Within DFT (r2SCAN), Al4 Cu1 Gd1 Ge2 (R-3m) is found to have a volume of 18.9 Å³ per atom.
Within DFT-PBEsol, Mg1 O6 Sb1 V1 (Cm) is found to have a volume of 11.7 Å³ per atom.
rhodplumsite (Rh3Pb2S2) (-1.6% equibiaxial strain in (0001)) was studied in optB88-vdW, where its volume equals 19.6 Å³ per atom.
Au2 In2 S3 Te1 (C2) was studied in SG4, where its volume equals 25.0 Å³ per atom.
Within HISS, Ag7Au (C2/m) is found to have a volume of 17.7 Å³ per atom.
Mg1 O5 Zn4 (Immm) (-1% equibiaxial strain in (001)) was studied in MACE-MPA-0+D3(BJ) (machine-learned potential), where its volume equals 9.7 Å³ per atom.
Within DFT-PBEsol, Zn4Be3S6Se (R3m) is found to have a volume of 17.5 Å³ per atom.
B1 Te1 (Fmm2) was studied in PET-MAD-S 1.6+D3(BJ) (machine-learned potential), where its volume equals 20.9 Å³ per atom.
Within DFT (r2SCAN), Al3 Cu1 Ni4 (P4/mmm) is found to have a volume of 11.5 Å³ per atom.
Within DFT-PBEsol, Cd1 Mg2 Se5 Zn2 (I-4m2) is found to have a volume of 25.0 Å³ per atom.
Within PET-OMAD-S (machine-learned potential), LiSc2CSn (P4/mmm) is found to have a volume of 17.0 Å³ per atom.
C1 F4 (C2/c) (8 GPa) was studied in DFT (LDA), where its volume equals 8.7 Å³ per atom. In experiments on C1 F4 (C2/c) at ambient pressure, the volume is 13.32 Å³/atom (diffraction).
Within DFT (r2SCAN), Pt2 Pu2 Sn1 (P4/mbm) is found to have a volume of 22.8 Å³ per atom.
Within DFT-PBEsol, O2 Sr1 (Pa-3) is found to have a volume of 15.7 Å³ per atom. When O2 Sr1 (I4/mmm) is measured, the volume is 13.76 Å³/atom (diffraction).
Ag4 Cd1 Hg1 S4 Se4 Sn2 (P1) was studied in hybrid DFT (HSE06), where its volume equals 26.5 Å³ per atom.
Cr1 Mn3 S6 (R-3) was studied in DFT-PBEsol, where its volume equals 14.9 Å³ per atom.
As1 Co3 (Pm-3n) was studied in DFT-PBEsol, where its volume equals 11.3 Å³ per atom.
Within DFT-PBEsol, Eu2Zn7Al (P-4m2) (+1% uniaxial strain along [110]) is found to have a volume of 18.6 Å³ per atom.
Ba1 La2 O5 Pd1 (P4/mbm) was studied in DFT (r2SCAN), where its volume equals 15.6 Å³ per atom.
In4 N1 Sb3 (R3m) (3 GPa) was studied in hybrid DFT (HSE06), where its volume equals 28.3 Å³ per atom.
S4 Se2 V2 W1 (P-6m2) was studied in rev-vdW-DF2, where its volume equals 18.6 Å³ per atom.
Within DFT-PBEsol, Be1 Hg3 Se2 Te2 (Cmm2) is found to have a volume of 28.2 Å³ per atom.
B3 Ca2 N6 Na1 Sr2 (Fmmm) was studied in AM05, where its volume equals 14.2 Å³ per atom.
Within vdW-DF-cx, rhombohedral Sb2Se3 (R-3m) is found to have a volume of 26.9 Å³ per atom. Experimentally, Sb2Se3 (Pnma) has a volume of 26.92 Å³/atom (diffraction).